{"compound": "ordered Ga1.75Al0.25O3", "space_group": "P-1", "method": "r²SCAN+rVV10, averaged at 300 K", "direction-averaged hole mass [m_e]": 4.02}
{"compound": "Ca6GeO8", "space_group": "Fm-3m", "system": "(210)-oriented surface", "method": "r²SCAN", "surface energy γ [J m-2]": 1.11}
{"compound": "In2GeS", "space_group": "I-42d", "method": "r²SCAN+rVV10", "density [g cm⁻³]": 5.06, "energy above the convex hull of competing phases [meV per atom]": 32, "crystal binding energy relative to isolated atoms [eV/atom]": 3.42}
{"compound": "Ni8Si", "space_group": "I4/mmm", "system": "(301)-oriented surface", "method": "r²SCAN", "remark": "on (301), next to Ni", "r²SCAN barrier height ΔE‡ for dissociating adsorbed H2O [eV]": 0.96, "dissociative adsorption barrier of gas-phase H2O (r2SCAN) [eV]": 0.48, "energy of dissociatively adsorbed H2O with adjacent fragments, using the r²SCAN functional [eV]": -1.14, "DFT-r2SCAN transition-state energy for bond cleavage in H2O [eV]": 0.483}
{"compound": "Nb4CoSi", "space_group": "P4/mcc", "system": "compare: mixture", "method": "RPBE against the same mixture relaxed again", "ΔE_RPBE vs. competing-phase mixture [meV per atom]": 25}
{"compound": "ordered Au2Se0.0625S0.9375", "space_group": "P-43m", "system": "(211)-oriented surface", "method": "r²SCAN", "remark": "may be polar", "surface energy γ [J m-2]": 0.57}
{"compound": "WSe11F72", "space_group": "P-3", "method": "HSE06", "calculated band gap with SOC [eV]": 6.51}
{"compound": "CuAl3P2Se2", "space_group": "P-4m2", "method": "HSE06 with spin-orbit coupling where it matters, averaged at 300 K, over all directions", "⟨mh*⟩ (HSE06) [m_e]": 1.07}
{"compound": "MgCrO4 (magnesium chromate(VI))", "space_group": "Cmcm", "method": "r²SCAN", "average volume per atom [Å³ per atom]": 12.0, "measured": "volume 11.78 Å³/atom (diffraction)"}
{"compound": "Sc3AgGa2", "space_group": "P-3m1", "system": "(12-34) surface", "method": "r²SCAN", "vacuum work function [eV]": 3.59}
{"compound": "MgB7 (magnesium heptaboride)", "space_group": "Imma", "system": "Mg-site Cu", "method": "r²SCAN, against HSE06's band edges", "donor level below the CBM [eV]": 1.56, "acceptor CTL w.r.t. VBM [eV]": 0.98, "energy separation between the deepest defect level and the nearest band edge [eV]": 0.98, "defect emission peak energy [eV]": 0.89, "classical capture barrier [eV]": 0.67}
{"compound": "Pt3Sn2", "space_group": "Cmcm", "system": "(100)-oriented surface", "method": "r²SCAN", "surface energy γ [J m-2]": 1.14}
{"compound": "Zr2Se2S", "space_group": "C2/m", "method": "r²SCAN", "net magnetization [Bohr magnetons per atom]": 0.00}
{"compound": "Na3ScBr6", "space_group": "P-31c", "method": "an optimally tuned hybrid (PBE-based)", "tuned short-range Fock exchange fraction α [%]": 50.8, "spread of the Wannier function used for tuning [Å²]": 1.71}
{"compound": "K2Mg2ZnO4", "space_group": "C2/c", "method": "r²SCAN", "elastic shear modulus [GPa]": 36, "Young's modulus [GPa]": 90}
{"compound": "HgZn2S3", "space_group": "Cc", "method": "HSE06", "calculated energy gap [eV]": 2.15}
{"compound": "Ba7SnW16O48", "space_group": "Cm", "method": "r²SCAN+U", "bulk modulus B [GPa]": 80}
{"compound": "SrCaGe", "space_group": "Pnma", "method": "the study of doping limits (r²SCAN, against HSE06's band edges)", "n-type Fermi-level pinning position below the conduction band edge [eV]": -0.626, "p-type doping limit above the VBM [eV]": -0.44}
{"compound": "KMgCl3", "space_group": "Pnma", "method": "r²SCAN+rVV10", "net magnetization [Bohr magnetons per atom]": 0.00}
{"compound": "Pt2Cu3", "space_group": "R-3m", "method": "r²SCAN", "calculated energy gap [eV]": 0.00}
{"compound": "Ba6BiP3", "space_group": "P2_1/m", "method": "HSE06", "heat of formation [eV/atom]": -1.15}
{"compound": "sulvanite-type Cu3VTe4", "space_group": "P-43m", "method": "HSE06 with spin-orbit coupling where it matters, at 300 K", "valence-band DOS effective mass md* from HSE06 [m_e]": 0.74}
{"compound": "Mg4FeO5", "space_group": "C2/m", "system": "(01-2)-oriented surface", "method": "r²SCAN+U+rVV10", "surface energy γ [J m-2]": 1.23}
{"compound": "Mg3ZnO4", "space_group": "Pm-3m", "method": "r²SCAN for the defects, against the other code's G0W0 band edges", "Fermi-level limit for hole doping measured upward from the one-shot GW valence band top [eV]": 0.32, "depth of the n-type pinning level below the G₀W₀ quasiparticle CBM [eV]": 1.15}